Q: What does DFT (r2SCAN) give for Fe3Co2Sn (P-3m1)?
A: The volume is 12.8 A^3/atom.

Q: What does DFT (r2SCAN) give for HgBe3I8 (Cc)?
A: The shear modulus G is 1 GPa and the tensile modulus is 2 GPa.

Q: What does DFT (r2SCAN) give for ScOs2Ga (Fm-3m)?
A: The smallest principal value of ħω_p is 5.94 eV, the plasma frequency anisotropy ωp,mid/ωp,max along the principal axes is 1, the flat-surface absorptance averaged over the solar spectrum is 37 %, the daylight transmittance at a film thickness of 10 nm is 56 %, the plasmonic FOM (−Re ε/Im ε) at 633 nm is 0.69 and the reflectance at 633 nm is 51 %.

Q: What does DFT (r2SCAN) give for the (100) surface of Na4Ba3Ge2N6 (C2/m)?
A: The E_surf is 0.60 J/m2.

Task: estimate the hybrid DFT (HSE06) result for wurtzite beryllium monoxide (P63mc).
Answer: theoretical Eg 9.58 eV
When BeO (P63mc) is measured, the band gap is 10.6 eV (wurtzite).

Task: estimate the r²SCAN+rVV10 result for Zn2SnN3 (Cmc21).
Answer: net magnetic moment μ 0.00 Bohr magnetons per atom

Q: What does hybrid DFT (HSE06) give for Li6C3Br2 (P21/c)?
A: The theoretical minimum vertical gap between the valence and conduction bands is 3.19 eV, the crystallographic density Dx is 2.55 g/cm^3 and the E_hull (compound itself excluded from the hull) is 81 meV per atom.

Q: What does r²SCAN+rVV10 give for lutetium monotelluride (P-6m2)?
A: The crystallographic density Dx is 9.23 g/cm^3, the E_hull (compound itself excluded from the hull) is 6 meV per atom, the cohesive energy Ec is 4.87 eV per atom and the density of states at the Fermi level is 0.38 per eV per atom.

Q: What does DFT (r2SCAN) give for CuIn2AsS2 (I-4m2)?
A: The shear modulus G is 27 GPa and the tensile modulus is 70 GPa.

Q: What does DFT (r2SCAN) give for Ti5VC3N3 (C2/m)?
A: The crystallographic density Dx is 5.31 g/cm^3, the E_hull (compound itself excluded from the hull) is 33 meV per atom, the cohesive energy Ec is 6.83 eV per atom and the density of states at the Fermi level is 0.36 per eV per atom.

Task: estimate the r²SCANh result for MgBeTi2V2O8 (C2221).
Answer: volume 9.8 A^3/atom

Q: What does r²SCAN+U give for Cu3Ta7O19 (P-1)?
A: The crystallographic density Dx is 8.51 g/cm^3 and the E_hull (compound itself excluded from the hull) is 15 meV per atom.

Task: estimate the r²SCAN, for the best-conducting or the mean polarisation result for SnGeSbP (P4mm).
Answer: lowest plasmon energy (best-conducting or mean polarization) 16.03 eV

Task: estimate the DFT (r2SCAN) result for Cs6MgTl6Sn6 (R-3).
Answer: crystallographic density Dx 5.78 g/cm^3, E_hull (compound itself excluded from the hull) 29 meV per atom and cohesive energy Ec 2.25 eV per atom

Task: estimate the r²SCAN+rVV10 result for Ac3S4 (Pnma).
Answer: net magnetic moment μ 0.00 Bohr magnetons per atom

Q: What does DFT (r2SCAN) give for ordered Hf0.5Zr0.5B2 (P6/mmm)?
A: The charge-current spin polarization Pj (majority spin positive) is 0.00 %, the ħω_p (minimum over directions) is 4.32 eV, the largest principal plasma frequency is 4.77 eV, the product of bulk resistivity and electron mean free path is 23.1 10⁻¹⁶ Ω m², the ρλ along the best axis is 21.6 10⁻¹⁶ Ω m² and the resistivity × electron MFP, worst axis is 27.0 10⁻¹⁶ Ω m².